{"formula": "Ta2Nb3VAsP5", "sg": "Cm", "xc": "vdW-DF3-opt2", "remark": "doubtful: it includes the strain energy of another functional's geometry", "enthalpy of formation [eV/atom]": -0.91}
{"formula": "RhLiAg2H6", "sg": "Fm-3m", "xc": "PET-OMAD-S (machine-learned potential)", "G_Hill [GPa]": 16.11, "modulus of elasticity (Hill average) [GPa]": 45.34, "stiffness matrix element C11 [GPa]": 118.9, "stiffness matrix element C12 [GPa]": 61.94, "stiffness matrix element C44 [GPa]": 10.80, "maximum zone-centre vibrational frequency of the computational cell [1/cm]": 2125}
{"formula": "ZrHf3Ba4O12", "sg": "P4/mmm", "xc": "LDA", "calculated smallest direct gap [eV]": 3.377}
{"formula": "ordered Sn0.9Si0.1", "sg": "R3m", "case": "(0001)-plane biaxial strain: +3%, cell clamped out of plane", "xc": "PBEsol", "wavenumber of the lowest-lying optical phonon at the Brillouin zone centre (negative if imaginary) [1/cm]": 26.23}
{"formula": "Li2NaRbS2", "sg": "P4mm", "xc": "PET-OMat-S (machine-learned potential)", "G_Hill [GPa]": 12.84, "modulus of elasticity (Hill average) [GPa]": 32.58, "stiffness matrix element C11 [GPa]": 58.64, "stiffness matrix element C12 [GPa]": 3.81, "stiffness matrix element C13 [GPa]": 13.91, "stiffness matrix element C33 [GPa]": 33.56}
{"formula": "3R-WS2", "sg": "R3m", "case": "+2.4% uniaxial strain along [1-100], other dimensions held", "lab value": "unstrained WS2 (3R, R3m): smallest direct gap 2.06 eV (77 K, A exciton transition energy, exciton binding not added)", "xc": "mTASK", "calculated smallest direct gap [eV]": 1.884}
{"formula": "BaPtSn3", "sg": "I4mm", "xc": "r2SCAN+SOC", "mean density of states in a window of roughly ±0.2 eV centred on E_F [states/eV per atom]": 0.308}
{"formula": "Ni2CuW", "sg": "I-4m2", "xc": "HSE06", "wavenumber of the lowest-lying optical phonon at the Brillouin zone centre (negative if imaginary) [1/cm]": 168.4}
{"formula": "ordered Mg0.5Zn0.5O", "sg": "I4_1/amd", "case": "5 GPa", "xc": "rigid-ion Morse (force field)", "volume per atom [A^3/atom]": 9.0}
{"formula": "SrHfO3", "sg": "R-3c", "xc": "PBEsol", "volume per atom [A^3/atom]": 13.5}
{"formula": "InS", "sg": "Pnnm", "lab value": "a = 4.443, b = 10.642, c = 3.94 Å (diffraction, on the paper's own axes), density 5.18 g/cm³", "xc": "r²SCAN", "a-axis lattice constant [Å]": 4.695, "length of lattice vector b [Å]": 10.67, "c [Å]": 3.964, "crystallographic density D_x [g/cm3]": 4.912, "average nearest-neighbor distance ⟨d_NN⟩ [Å]": 2.525}
{"formula": "SnCuNiRh", "sg": "F-43m", "xc": "PET-OMat-S (machine-learned potential)", "volume per atom [A^3/atom]": 14.3}
{"formula": "orthorhombic AlYO3", "case": "-1.2% [100] uniaxial strain", "lab value": "unstrained AlYO3 (Pnma): refractive index 1.938 (at 589 nm); unstrained AlYO3 (orthorhombic distorted perovskite (Pbnm), Pnma): electronic permittivity 3.677 (single crystal, along a, 300 K, spectroscopic ellipsometry)", "xc": "r²SCAN", "wavenumber of the lowest-lying optical phonon at the Brillouin zone centre (negative if imaginary) [1/cm]": 129.2, "⟨ε_∞⟩": 3.855, "direction-averaged n(0)": 1.963}
{"formula": "GaInNa2S4", "sg": "I-4", "xc": "PBEsol", "stiffness matrix element C13 [GPa]": 30.19, "stiffness matrix element C33 [GPa]": 26.84, "stiffness matrix element C44 [GPa]": 18.53, "Poisson's ratio from the Hill-averaged bulk and shear moduli": 0.351, "longitudinal wave speed c_L in a polycrystal [km/s]": 3.873, "aggregate shear-wave velocity V_S [km/s]": 1.854}
{"formula": "Rb2CaCl2Br2", "sg": "I4/mmm", "xc": "HSE06", "average electron effective mass [m0]": 0.40}
{"formula": "RuNb2Ta", "sg": "F-43m", "xc": "optB88-vdW", "remark": "doubtful: it includes the strain energy of another functional's geometry", "enthalpy of formation [eV/atom]": -0.23}
{"formula": "ordered GaSe0.5S0.5", "sg": "R3m", "case": "-1% equibiaxial strain in (0001)", "xc": "PET-OMAD-S+D3(BJ) (machine-learned potential)", "total energy per atom referenced to zero strain [meV per atom]": 2.017, "average in-plane normal stress (+ tensile, − compressive) [GPa]": -1.470}
{"formula": "IrNbHf2O8", "sg": "Cmm2", "xc": "PET-MAD-S 1.6 (machine-learned potential)", "G_Hill [GPa]": 84.90, "modulus of elasticity (Hill average) [GPa]": 225.9, "Poisson's ratio from the Hill-averaged bulk and shear moduli": 0.330, "longitudinal wave speed c_L in a polycrystal [km/s]": 6.128, "aggregate shear-wave velocity V_S [km/s]": 3.084, "θ_D from elastic constants [K]": 450.5}
{"formula": "GaCuNiLa", "sg": "R3m", "case": "+1.5% [1-100] uniaxial strain", "xc": "rev-vdW-DF2", "mean density of states in a window of roughly ±0.2 eV centred on E_F [states/eV per atom]": 0.708, "mean Fermi velocity ⟨v_F⟩ [10⁵ m/s]": 3.896}
{"formula": "NbAs", "sg": "I4_1md", "case": "-1.2% equibiaxial strain in (100)", "lab value": "unstrained NbAs (I41md): volume 17.39 Å³/atom (diffraction)", "xc": "r²SCAN", "volume per atom [A^3/atom]": 17.4}
{"formula": "GaCsSe2", "sg": "C2", "xc": "HSE06+BSE", "E_b^exc of the direct-exciton ground state [eV]": 1.098}
{"formula": "ZrY2LaO", "sg": "P4/mmm", "xc": "SevenNet-0 (machine-learned potential)", "remark": "doubtful: it relaxed to a cell whose proportions differ from the given one's by over 8%", "wavenumber of the lowest-lying optical phonon at the Brillouin zone centre (negative if imaginary) [1/cm]": -262.3}
{"formula": "CdLi2SiTe4", "sg": "I-42m", "xc": "PBEsol", "compression modulus [GPa]": 30}
{"formula": "SiBiS3", "sg": "P-31m", "xc": "PET-OMAD-S+D3(BJ) (machine-learned potential)", "compression modulus [GPa]": 34}